Calculated properties

Formula; Symmetry; System; Theory; Remark; Result; expt.
AcGaF6; R-3m, rhombohedral; 12 GPa; hybrid DFT (HSE06); -; calculated lowest direct band-gap energy E_dir 9.202 eV; -
In2S3; C2/m, monoclinic; -; CAM-B3LYP+SOC; -; calculated lowest direct band-gap energy E_dir 4.378 eV; In2S3 (β, I41/amd): smallest direct gap 2.03 eV (300 K, optical)
InAl3As3Sb; P3m1, trigonal; -; DFT (PBEsol); -; bulk modulus K 62 GPa; -
Pt8Pd2ZnHg; I4/mmm, tetragonal; -; vdW-DF2; -; volume 17.6 Å³/atom; -
Cu5Mg; R32; -; DFT (PBEsol); -; formation energy from the elements -0.01 eV/atom; -
Ir3Ga2Al; P4/mmm, tetragonal; (001) in-plane biaxial strain of +0.75%; SCAN; doubtful: the average over energy may be far from the value at the Fermi level itself, and can even change the other way; mean density of states in a window of roughly ±0.2 eV centred on E_F 0.423 states/eV per atom; -
ScAgO2; P63/mmc; -; DFT (r2SCAN); without LO-TO splitting; highest Γ-point phonon frequency 672 cm⁻¹; -
VIn3O4Cl4; Fmm2; -; rev-vdW-DF2+U; -; largest single-site spin moment (m_max) 1.907 μ_B; -
Ca2CdO3; Immm, orthorhombic; -; MACE-MPA-0 (machine-learned potential); -; "VRH shear modulus G 59.70 GPa; VRH-averaged elastic modulus E 150.7 GPa; polycrystalline Poisson's ratio ν (Hill average) 0.262; polycrystalline longitudinal elastic wave velocity v_l 6.215 km/s; aggregate shear-wave velocity V_S 3.528 km/s; elastic-constant Debye temperature T_D 485.9 K"; -
Mg5HgS2Se2Te2; P1, triclinic; -; r2SCANh; -; calculated E_gap 2.35 eV; -
As4S3O; P1, triclinic; -; PET-OMAD-S+D3(BJ) (machine-learned potential); -; lowest q = 0 optical phonon frequency ν_opt (minus sign if imaginary) 43.28 cm⁻¹; -
VAuGa; P-62m, hexagonal; fixed VIrGa cell; DFT (r2SCAN); -; "mean density of states in a window of roughly ±0.2 eV centred on E_F 0.778 states/eV per atom; spin polarization around the Fermi energy 77.45 %; largest single-site spin moment (m_max) 2.264 μ_B"; -
ZnTe; P6422, hexagonal; uniaxial [0001] strain of +0.75%; DFT (r2SCAN); -; volume 26.0 Å³/atom; unstrained ZnTe (F-43m): volume 28.22 Å³/atom (diffraction)
RbKTl2Au4Te4; C2/m, monoclinic; -; DFT (PBEsol); -; "lattice parameter a 20.84 Å; cell length b 4.667 Å; unit-cell parameter c 8.075 Å; crystal density 8.398 g/cm3; ⟨d_NN⟩ 2.979 Å; β (conventional cell) 112.7 deg"; -
PbCaS2; R-3m, rhombohedral; -; PET-OMat-S (machine-learned potential); -; "stiffness matrix element C44 42.28 GPa; polycrystalline Poisson's ratio ν (Hill average) 0.253; polycrystalline longitudinal elastic wave velocity v_l 4.331 km/s; aggregate shear-wave velocity V_S 2.490 km/s; elastic-constant Debye temperature T_D 280.2 K"; -
cristobalite-type GeO2; P41212, tetragonal; -; DFT (r2SCAN); -; "lowest q = 0 optical phonon frequency ν_opt (minus sign if imaginary) 71.52 cm⁻¹; average electronic part of the relative permittivity 2.776; mean long-wavelength refractive index 1.666; double refraction (n_e − n_o) -0.005"; "GeO2 (P42/mnm): electronic permittivity 4.1 (in the basal plane); GeO2 (amorphous): refractive index 1.603 (at 656 nm); GeO2 (hexagonal, P3121): size of the birefringence 0.04"
Na2Ag2TiS4; C222, orthorhombic; -; HSE12s+SOC; -; "calculated lowest direct band-gap energy E_dir 2.835 eV; m_h* (harmonic average over directions) 0.744 mₑ"; -
Nb3Co4Zn; R-3m, rhombohedral; -; DFT (r2SCAN); -; volume 13.8 Å³/atom; -
Sr3SSe2; P-3m1, trigonal; -; PET-MAD-S 1.6 (machine-learned potential); -; volume 29.7 Å³/atom; -
BeCd2S3; Cmc21, orthorhombic; -; DFT (PBEsol); -; volume 20.5 Å³/atom; -
PtAl; Pmmn, orthorhombic; -; DFT (r2SCAN); -; volume 14.9 Å³/atom; -
Sc2CF2; P-3m1, trigonal; -; rVV10; -; calculated E_gap 0.97 eV; -
Pd2Cd5Cu; Cmmm, orthorhombic; fixed Pd2Cd5Au cell; DFT (r2SCAN); -; mean density of states in a window of roughly ±0.2 eV centred on E_F 0.315 states/eV per atom; -
KSrSCl; R3m, rhombohedral; -; RS-DDH; -; calculated lowest direct band-gap energy E_dir 5.314 eV; -
Ta3Zr5; P4/mmm, tetragonal; -; hybrid DFT (HSE06); doubtful: it relaxed to a cell whose proportions differ from the given one's by over 8%; formation energy from the elements 0.23 eV/atom; -
TaAl; P63/mmc, hexagonal; -; DFT (LDA); -; "mean density of states in a window of roughly ±0.2 eV centred on E_F 0.508 states/eV per atom; ⟨v_F⟩ 5.771 10⁵ m/s"; -
RbBeCl3; Cmc21, orthorhombic; uniaxial [001] strain of +1.6%; TASK; -; calculated lowest direct band-gap energy E_dir 8.966 eV; -
cubic CsK2Sb; -; (001) in-plane biaxial strain of -1%; DFT (r2SCAN); -; calculated lowest direct band-gap energy E_dir 1.605 eV; CsK2Sb (cubic, AlCu2Mn type, Fm-3m): band gap 1.0 eV (p-type)
Y4Hg3Zn; P4/mmm, tetragonal; 8 GPa; OFR2; -; volume 22.0 Å³/atom; -
Ca2Sn3O8; C2/m, monoclinic; -; MACE-MPA-0 (machine-learned potential); -; formation energy from the elements -2.29 eV/atom; -
wolframite NiWO4; -; (001) biaxial strain, ε_∥ = +2%, ε_⊥ = 0; PBEsol0; not the ground state; largest single-site spin moment (m_max) 1.750 μ_B; unstrained NiWO4 (P2/c): ordered moment 2.25 μB (single crystal, for Ni, single-crystal neutron diffraction)
MoPt2; Immm, orthorhombic; uniaxial [010] strain of -3%; DFT (PBEsol); without LO-TO splitting; highest Γ-point phonon frequency 195 cm⁻¹; -